Compound; Space group; experiment; Method; Result
N₄PbSi₂; I-42d, #122; -; GFN1-xTB (tight binding); "C33 196.5 GPa; C44 79.53 GPa; ν_H 0.294; aggregate compressional wave velocity V_P 6.053 km s⁻¹; S-wave velocity of the polycrystalline material 3.270 km s⁻¹; elastic Debye temperature θ_D 467.8 K"
3C-SiC; F-43m; volume = 10.35 Å³/atom (diffraction); GGA-PBEsol; volume 10.4 Å3/atom